Crystal & Space group & System & Method & Remark & Result & observed \\
\hline
ordered W$_{0.5}$Mo$_{0.5}$Te$_{2}$ & #164 & +1.6% biaxial strain in the (0001) plane & LDA & - & harmonic mean of the directional hole effective masses 1.346 m_0 & - \\
LaScAl$_{2}$O$_{6}$ (lanthanum scandium aluminum oxide) & #123 & - & PBE & doubtful & harmonic mean of the directional hole effective masses 0.851 m_0 & - \\
zinc-blende Si$_{0.5}$Ge$_{0.5}$ & - & -1% uniaxial strain along [111] & LDA & - & harmonic mean of the directional hole effective masses 0.141 m_0; energy relative to the unstrained structure 1.140 meV atom⁻¹; σ (uniaxial, tension positive) -1.777 GPa & - \\
Y$_{2}$CdSe$_{4}$ (yttrium cadmium selenide) & #227 & at 2 GPa & RPBE & - & harmonic mean of the directional hole effective masses 0.354 m_0 & - \\
ilmenite-type MgGeO3 & R-3 & - & r2SCAN & doubtful & harmonic mean of the directional hole effective masses 2.032 m_0 & - \\
TiLaNO$_{2}$ & #51 & on the lattice of LaZrNO2 & PBEsol & doubtful & harmonic mean of the directional hole effective masses 0.433 m_0 & - \\
MoWSe$_{3}$Te & #156 & -2.25% uniaxial strain along [11-20], other dimensions held & LDA & - & harmonic mean of the directional hole effective masses 1.285 m_0 & - \\
rhombohedral CrBr$_{3}$ & - & -0.5% biaxial strain in the (0001) plane & rev-vdW-DF2 & - & harmonic mean of the directional hole effective masses 2.790 m_0; highest spin magnetic moment among all atomic sites 2.901 Bohr magnetons; energy relative to the unstrained structure 0.358 meV atom⁻¹; mean in-plane stress (negative in compression) -0.373 GPa & unstrained CrBr3 (rhombohedral BiI3 type, R-3): ordered moment 2.83 μB (for Cr, polarized neutron diffraction) \\